With r2SCAN+rVV10, we obtain for a statistically disordered mixed crystal of Bi4Ge0.5Sn0.5Te7 (P-3m1) an atomic volume of 34.0 Å³ per atom.
With r2SCAN meta-GGA, we obtain for a random alloy of Mg1.238Pd0.762Si (Fm-3m) (remark: The cell didn't keep the structure that is given, since its atoms moved up to 1.2 Å from their sites, so its values are those of a distorted form) an atomic volume of 18.6 Å³ per atom.
Calculations on CaCu2S2 (P-3m1) with r2SCAN meta-GGA yield an atomic volume of 17.1 Å³ per atom.
Calculations on AlAuS2 (Pccm) with r2SCAN+rVV10 yield an atomic volume of 22.1 Å³ per atom.
With r2SCAN+U, we obtain for AlMoO3 (P21/m) an atomic volume of 11.9 Å³ per atom.
Calculations on B4Bi2Cu5O14 (P-1) with r2SCAN meta-GGA yield an atomic volume of 11.9 Å³ per atom.
With r2SCAN+rVV10, we obtain for BiCsPbS3 (P21/m) an atomic volume of 29.3 Å³ per atom.
Calculations on a statistically disordered mixed crystal of Sn0.033C0.967 (Fd-3m) with r2SCAN meta-GGA yield an atomic volume of 6.2 Å³ per atom.
With r2SCAN meta-GGA, we obtain for magnetoplumbite-type Al12O19Sr an atomic volume of 9.2 Å³ per atom.
With r2SCAN+rVV10, we obtain for a statistically disordered mixed crystal of GaAs0.244Sb0.756 (F-43m) an atomic volume of 26.9 Å³ per atom.
With r2SCAN+U, we obtain for Ba2FeO6W (Immm) an atomic volume of 13.6 Å³ per atom. In experiments on Ba2FeO6W (I4/mmm), the volume is 13.38 Å³/atom (diffraction).
Calculations on a statistically disordered mixed crystal of Y0.5Al0.5B2 (P6/mmm) with r2SCAN meta-GGA (remark: The cell didn't keep the structure that is given, since its atoms moved up to 0.9 Å from their sites, so its values are those of a distorted form) yield an atomic volume of 10.9 Å³ per atom.